First-principles data

* Ni3AuS (#221): HSE06 (remark: doubtful) density of states within about 0.2 eV of the Fermi energy 0.276 states/eV per atom
* MgInCl5 (Immm): MS0 formation energy per atom -1.36 eV per atom
* Fe3Co3Ni (I4mm), +2.4% biaxial strain in the (110) plane: SevenNet-l3i5 (machine-learned potential) (remark: doubtful: it relaxed to a cell whose proportions differ from the given one's by over 8%) total energy per atom referenced to zero strain 12.71 meV/atom, mean in-plane stress σ_∥ (positive = tensile) 6.987 GPa
* Al2Se3 (#109): HSE06 calculated direct gap E_g,dir 3.554 eV, arithmetic mean of the Voigt and Reuss shear moduli 17.30 GPa, Young's modulus (Voigt–Reuss–Hill average) 42.92 GPa, c11 70.51 GPa, c12 11.80 GPa, c13 10.65 GPa [lab value: Al2Se3 (defect wurtzite, P63mc): band gap = 3.1 eV (300 K)]
* AlB2-type CrB2: PBEsol density of states within about 0.2 eV of the Fermi energy 0.861 states/eV per atom, average v_F 2.632 10⁵ m/s, DOS spin polarization near E_F 58.00 %, highest spin moment of any atom 0.645 Bohr magnetons [lab value: ordered moment = 0.5 μB (hexagonal C32 (AlB2-type), single crystal, for Cr, neutron scattering)]
* Ru4GaGe3 (#146): r2SCAN density of states within about 0.2 eV of the Fermi energy 0.448 states/eV per atom
* Ge (Im-3m): SCAN+rVV10 mean atomic volume 18.3 Å3/atom [lab value: Ge (Fd-3m): volume = 22.64 Å³/atom (298 K, diffraction)]
* Ca2AuO2Cl (R-3m): r2SCAN (remark: doubtful) m_h* (harmonic average over directions) 7.491 m0
* Bi2VAlO6 (P4/mmm): PBEsol+DMFT largest long-lived d-shell local moment in the paramagnetic state 1.881 Bohr magnetons, maximum equal-time d-shell moment 2.134 Bohr magnetons
* C2H4S2 (#33), strained +0.75% in shear between [010] and [100]: HSE06+D3 (remark: doubtful: the cell may not be fully relaxed) calculated electronic band gap 3.14 eV
* Pb5Sn2Te7 (Immm), Immm order with 48% unlike pairs: GFN1-xTB (tight binding) mean atomic volume 28.6 Å3/atom
* Tl6WO12 (#148), constrained to the La6WO12 lattice: HSE06 calculated electronic band gap 1.28 eV
* ordered Rb1.5K0.5ZnPb (#6): PBEsol B_0 13 GPa
* URh2Si2 (#139), +3.6% (110) biaxial strain, out-of-plane dimension fixed: optB86b-vdW density of states within about 0.4 eV of the Fermi energy 1.494 states/eV per atom, highest spin moment of any atom 1.981 Bohr magnetons [lab value: unstrained URh2Si2 (ThCr2Si2 type, I4/mmm): ordered moment = 1.95 μB (for U)]
* Sr2Co3Sb4 (#115): r2SCAN ρ 6.692 g/cm3, nearest-neighbor distance averaged over all atoms 2.694 Å, a-axis lattice constant 4.398 Å, c 10.77 Å, average distance from the Co site to its 4 nearest neighbors 2.486 Å
* Pt2NiCu5 (#12): PET-OMat-S (machine-learned potential) lowest q = 0 optical phonon frequency ν_opt (minus sign if imaginary) -64.89 1/cm
* Au4Ga3P3 (#156): PET-OMAD-S (machine-learned potential) (remark: without LO-TO splitting) highest Γ-point phonon frequency 213 1/cm
* Cs3ClBr2 (P-3m1): PBEsol (remark: without LO-TO splitting) highest Γ-point phonon frequency 122 1/cm
* BiTlF6 (#225), +1.2% strain applied along the [001] axis: HSE06 m_e* 0.42 m0
* NbAuAl (#194): MS1 density of states within about 0.2 eV of the Fermi energy 0.623 states/eV per atom
* Mo4Rh8Co3Ni (#8): PBEsol mean atomic volume 13.0 Å3/atom
* Zr4N3 (R3m), +1.6% biaxial strain in the (0001) plane: PBEsol (remark: doubtful: the average over energy may be far from the value at the Fermi level itself, and can even change the other way) density of states within about 0.2 eV of the Fermi energy 0.648 states/eV per atom
* Cd2MgZn3S6 (#6): PBE0-1/3 calculated direct gap E_g,dir 4.068 eV
* CsTlSnF6 (#149): TASK calculated direct gap E_g,dir 7.229 eV
* Hf2C (#164): LDA density of states within about 0.2 eV of the Fermi energy 0.688 states/eV per atom, average v_F 3.247 10⁵ m/s
* CaPb3Ge2O8 (#5), +1% strain applied along the [010] axis: HSE06 (remark: doubtful) m_e* 1.21 m0
* rock-salt CdTe (#225), under biaxial strain of +1.5% in the (110) plane: HSE06 mean atomic volume 28.5 Å3/atom [lab value: unstrained CdTe (F-43m): volume = 34.01 Å³/atom (diffraction)]
* CsNa2As (Fm-3m): LDA calculated electronic band gap 0.65 eV
* FeCo2Ir2ZnGa2 (P4mm): BEEF-vdW density of states within about 0.2 eV of the Fermi energy 0.347 states/eV per atom, DOS spin polarization near E_F -14.43 %, highest spin moment of any atom 2.884 Bohr magnetons
* Tl2SCl4Br2 (#139), constrained to the Cs2SCl4Br2 lattice: HSE06 m_e* 0.69 m0
* La2Ni4P3 (I-4m2): HSE06 (remark: without LO-TO splitting) highest Γ-point phonon frequency 383 1/cm
* Ti5CN4 (#166): LDA density of states within about 0.2 eV of the Fermi energy 0.373 states/eV per atom